Calculated properties

1. orthorhombic LiV3N4 in Cmmm: DFT-r2SCAN largest site-resolved magnetic moment 0.81 μB, saturation magnetic polarisation J_s 0.05 T, modulus of the electron spin polarization P(E_F) 5 %, FM stabilisation energy against the most favourable competing order -25 meV per magnetic atom
2. MoTc3Al2B4 in Amm2: DFT-HSE06 largest site-resolved magnetic moment 0.16 μB, saturation magnetic polarisation J_s 0.03 T
3. tetragonal FeOsAu3Al3 in P4mm: DFT-r2SCAN largest site-resolved magnetic moment 1.95 μB, saturation magnetic polarisation J_s 0.00 T, modulus of the electron spin polarization P(E_F) 0.0 %, FM stabilisation energy against the most favourable competing order -84.3 meV per magnetic atom
4. tetragonal MoCrB2 in I-4m2: DFT-r2SCAN largest site-resolved magnetic moment 1.35 μB, saturation magnetic polarisation J_s 0.00 T, modulus of the electron spin polarization P(E_F) 0.0 %, FM stabilisation energy against the most favourable competing order -89 meV per magnetic atom
5. tetragonal KPt2N in P4/mmm: DFT-r2SCAN (remark: the magnetic order is undecided) largest site-resolved magnetic moment 0.06 μB, saturation magnetic polarisation J_s 0.02 T, modulus of the electron spin polarization P(E_F) 0.0 %, FM stabilisation energy against the most favourable competing order 0.2 meV per magnetic atom
6. rhombohedral Ni3S8 in R-3: DFT-r2SCAN largest site-resolved magnetic moment 1.10 μB, saturation magnetic polarisation J_s 0.07 T, modulus of the electron spin polarization P(E_F) 27 %, FM stabilisation energy against the most favourable competing order -25 meV per magnetic atom
7. hexagonal ScFeGe in P-62m: DFT-r2SCAN largest site-resolved magnetic moment 2.79 μB, saturation magnetic polarisation J_s 0.00 T, modulus of the electron spin polarization P(E_F) 0.0 %, FM stabilisation energy against the most favourable competing order -9 meV per magnetic atom [observed: ordered moment 0.53 μB (hexagonal Fe2P-type, single crystal, for Fe, 4 K, single-crystal neutron diffraction)]
8. orthorhombic VCo3B4 in Pmm2: DFT-r2SCAN largest site-resolved magnetic moment 1.18 μB, saturation magnetic polarisation J_s 0.00 T, modulus of the electron spin polarization P(E_F) 0.0 %, FM stabilisation energy against the most favourable competing order -21 meV per magnetic atom
9. monoclinic LiCaFeAs2 in P2/m: DFT-r2SCAN largest site-resolved magnetic moment 3.26 μB, saturation magnetic polarisation J_s 0.00 T, FM stabilisation energy against the most favourable competing order -336 meV per magnetic atom
10. orthorhombic Li2Co5AlO8 in Immm: r²SCAN+U largest site-resolved magnetic moment 2.98 μB, saturation magnetic polarisation J_s 0.32 T, FM stabilisation energy against the most favourable competing order -74 meV per magnetic atom
11. Tl2Mo3Te3 in P-6m2: r²SCAN+rVV10 (remark: the magnetic order is undecided) largest site-resolved magnetic moment 0.08 μB, saturation magnetic polarisation J_s 0.02 T, modulus of the electron spin polarization P(E_F) 12 %, FM stabilisation energy against the most favourable competing order 1 meV per magnetic atom
12. LiYb2Pt2 in Immm: DFT-r2SCAN (remark: the magnetic order is undecided) largest site-resolved magnetic moment 0.20 μB, saturation magnetic polarisation J_s 0.04 T, modulus of the electron spin polarization P(E_F) 77 %, FM stabilisation energy against the most favourable competing order -2 meV per magnetic atom
13. Li4FeSb2 in Pma2: DFT-r2SCAN largest site-resolved magnetic moment 3.26 μB, saturation magnetic polarisation J_s 0.00 T, FM stabilisation energy against the most favourable competing order -80 meV per magnetic atom
14. trigonal TlCrSe2 in P-3m1: r²SCAN+rVV10 (remark: the magnetic order is undecided) largest site-resolved magnetic moment 2.96 μB, saturation magnetic polarisation J_s 0.00 T, modulus of the electron spin polarization P(E_F) 0.0 %, FM stabilisation energy against the most favourable competing order -1 meV per magnetic atom
15. TiMnGe in Pnma: DFT-r2SCAN largest site-resolved magnetic moment 3.25 μB, saturation magnetic polarisation J_s 0.00 T, modulus of the electron spin polarization P(E_F) 0.0 %, FM stabilisation energy against the most favourable competing order -48 meV per magnetic atom
16. Co3Si in Fm-3m: DFT-r2SCAN largest site-resolved magnetic moment 1.81 μB, saturation magnetic polarisation J_s 1.18 T, modulus of the electron spin polarization P(E_F) 53 %, FM stabilisation energy against the most favourable competing order 133 meV per magnetic atom
17. hexagonal CaMn2As2 in P63/mmc: DFT-r2SCAN largest site-resolved magnetic moment 4.00 μB, saturation magnetic polarisation J_s 0.00 T, FM stabilisation energy against the most favourable competing order -342 meV per magnetic atom
18. tetragonal KFeZnAs2 in I-4m2: DFT-r2SCAN largest site-resolved magnetic moment 3.26 μB, saturation magnetic polarisation J_s 0.00 T, FM stabilisation energy against the most favourable competing order -387.9 meV per magnetic atom
19. tetragonal CeRu2P2 in I4/mmm: DFT-r2SCAN (remark: the magnetic order is undecided) largest site-resolved magnetic moment 0.71 μB, saturation magnetic polarisation J_s 0.09 T, modulus of the electron spin polarization P(E_F) 30 %, FM stabilisation energy against the most favourable competing order 1.7 meV per magnetic atom
20. Li2TiS2 in P-3m1: DFT-r2SCAN (remark: the magnetic order is undecided) largest site-resolved magnetic moment 1.38 μB, saturation magnetic polarisation J_s 0.00 T
21. cubic CaY3 in Pm-3m: DFT-r2SCAN largest site-resolved magnetic moment 0.47 μB, saturation magnetic polarisation J_s 0.00 T, modulus of the electron spin polarization P(E_F) 0.0 %, FM stabilisation energy against the most favourable competing order -4 meV per magnetic atom
22. Mn2FeNi in P4/mmm: DFT-r2SCAN largest site-resolved magnetic moment 3.63 μB, saturation magnetic polarisation J_s 0.47 T, modulus of the electron spin polarization P(E_F) 81 %, FM stabilisation energy against the most favourable competing order -76 meV per magnetic atom
23. hexagonal Ti3PtBe3Si2 in P-62m: DFT-r2SCAN largest site-resolved magnetic moment 0.24 μB, saturation magnetic polarisation J_s 0.09 T, modulus of the electron spin polarization P(E_F) 6 %, FM stabilisation energy against the most favourable competing order 7 meV per magnetic atom
24. Y3Ni2 in C2/m: DFT-r2SCAN largest site-resolved magnetic moment 0.07 μB, saturation magnetic polarisation J_s 0.04 T, modulus of the electron spin polarization P(E_F) 19 %, FM stabilisation energy against the most favourable competing order 11 meV per magnetic atom
25. rhombohedral MnInGaO4 in R3m: DFT-r2SCAN largest site-resolved magnetic moment 3.93 μB, saturation magnetic polarisation J_s 0.00 T, FM stabilisation energy against the most favourable competing order -133 meV per magnetic atom
26. tetragonal Mg2Co3Al2 in I4/mmm: DFT-r2SCAN largest site-resolved magnetic moment 0.73 μB, saturation magnetic polarisation J_s 0.00 T, modulus of the electron spin polarization P(E_F) 0.0 %, FM stabilisation energy against the most favourable competing order -10 meV per magnetic atom
27. hexagonal silver nickelate in P63/mmc: DFT-r2SCAN largest site-resolved magnetic moment 0.98 μB, saturation magnetic polarisation J_s 0.26 T, modulus of the electron spin polarization P(E_F) 100 %, FM stabilisation energy against the most favourable competing order 14 meV per magnetic atom [observed: AgNiO2 (2H delafossite, charge-ordered tripled cell, P6322): ordered moment 1.552 μB (for Ni, 4 K, neutron powder diffraction)]
28. monoclinic ZrNb2AsTe3 in P21/m: r²SCAN+rVV10 (remark: the magnetic order is undecided) largest site-resolved magnetic moment 0.15 μB, saturation magnetic polarisation J_s 0.04 T, modulus of the electron spin polarization P(E_F) 21 %, FM stabilisation energy against the most favourable competing order 3 meV per magnetic atom
29. monoclinic Ni3Si7P10 in C2: DFT-r2SCAN largest site-resolved magnetic moment 0.43 μB, saturation magnetic polarisation J_s 0.00 T, modulus of the electron spin polarization P(E_F) 0.0 %, FM stabilisation energy against the most favourable competing order -13 meV per magnetic atom
30. trigonal Sr2LaNi in P-3m1: DFT-r2SCAN largest site-resolved magnetic moment 0.10 μB, saturation magnetic polarisation J_s 0.05 T
31. tetragonal Ti2PtH2 in I4/mmm: DFT-r2SCAN (remark: the magnetic order is undecided) largest site-resolved magnetic moment 0.15 μB, saturation magnetic polarisation J_s 0.13 T, modulus of the electron spin polarization P(E_F) 31 %, FM stabilisation energy against the most favourable competing order 3.3 meV per magnetic atom
32. monoclinic PdBr2F in C2: r²SCAN+rVV10 largest site-resolved magnetic moment 1.09 μB, saturation magnetic polarisation J_s 0.00 T, FM stabilisation energy against the most favourable competing order -15 meV per magnetic atom